formula; symmetry; case; functional; remark; top optical phonon [cm⁻¹]; experimental value
Ag3Pd3GaSb; R3m, #160; -; PET-OMat-S (machine-learned potential); without LO-TO splitting; 174; -
Ga3Al3PAs5; P3m1, #156; -; PET-OMat-S (machine-learned potential); without LO-TO splitting; 420; -
MgZnSe2; R-3m, #166; uniaxially strained by +1% along [0001]; DFT (PBE); without LO-TO splitting; 257; -
MgZn2HgSe4; Pmm2; -1% biaxial strain in the (001) plane; MACE-MPA-0 (machine-learned potential); without LO-TO splitting; 283; -
NaBi; P4/mmm; at 1.5 GPa; CHGNet 0.3.0 (machine-learned potential); without LO-TO splitting; 131; -
InBP2; P-4m2; +2% biaxial strain in the (001) plane; PBE+D4; without LO-TO splitting; 627; -
AlSc3O6; R3; -; MACE-MPA-0 (machine-learned potential); without LO-TO splitting; 642; -
PbSn; R-3m, #166; (10-10) plane strained biaxially by -3%; DFT (PBE); without LO-TO splitting; 86; -
Al2PSb; R3m, #160; (0001) plane strained biaxially by -1%; PET-OMat-S (machine-learned potential); without LO-TO splitting; 406; -
ThAl; Cmcm; +1.2% uniaxial strain along [100]; DFT (PBEsol); without LO-TO splitting; 349; -
PbMgSSe; R3m, #160; -; SevenNet-l3i5 (machine-learned potential); without LO-TO splitting; 218; -
K2GaBO4; F-43m, #216; -; r2SCAN meta-GGA; without LO-TO splitting; 1042; -
α-Sr3P2O8; -; -; DFT-LDA; without LO-TO splitting; 1056; highest zone-centre phonon = 1071 cm⁻¹ (powder, Raman)
Sc3LaB; Pm-3m; on the lattice of Sc3LaN; MACE-MPA-0 (machine-learned potential); without LO-TO splitting; 327; -
rubidium tin bromide; Pm-3m, #221; (111) plane strained biaxially by -1%; PET-MAD-S 1.6+D3(BJ) (machine-learned potential); without LO-TO splitting; 77; -
Li2VSe2; P-4m2; -; PET-OMat-S (machine-learned potential); without LO-TO splitting; 366; -